Calculated properties

L12 Fe3Pt in Pm-3m, +2% uniaxial strain along [001] by GGA-PBE -> net spin moment 2.0 μ_B/atom; vs experiment: unstrained Fe0.75Pt0.25 (alloy, Fm-3m): saturation moment per atom 2.2 μB (magnetization)